At the DFT-PBEsol level, AlB2P3 [P3m1] shows a volume of 14.2 Å³ per atom.

At the MACE-MPA-0 (machine-learned potential) level, MgHg2CdS4 [Cm] shows a volume of 25.9 Å³ per atom.

At the SevenNet-l3i5 (machine-learned potential) level, SnGe2C5 [R3m] shows a volume of 12.0 Å³ per atom.

According to DFT (r2SCAN), Ge4C [R3m] has a volume of 18.4 Å³ per atom.

According to DFT (r2SCAN), Zn2Hg2Se3Te [Cm] (biaxially strained by +1.2% in the (001) plane) has a volume of 27.7 Å³ per atom.

According to optB88-vdW, BiSbTe2Cl2 [Pm] has a volume of 33.0 Å³ per atom.

At the hybrid DFT (HSE06) level, YAsV2O8 [I-4m2] shows a volume of 12.6 Å³ per atom.

According to DFT-PBEsol, Cd3AlGa2Sb3Te3 [Cm] has a volume of 31.2 Å³ per atom.

At the OFR2 level, β-Ti3Au [Pm-3n] shows a volume of 16.2 Å³ per atom. Measurements on it find a volume of 16.54 Å³/atom (diffraction).

According to PET-OMat-S+D3(BJ) (machine-learned potential), Li3SbSe4 [I-42m] has a volume of 24.1 Å³ per atom.

According to rigid-ion Morse (force field), titanium orthosilicate (TiSiO4) [Cmmm] (external pressure of 5 GPa) has a volume of 9.2 Å³ per atom.

According to vdW-DF3-opt1, MgHgSe2 [Pmc21] (biaxially strained by +3.6% in the (001) plane) has a volume of 28.8 Å³ per atom.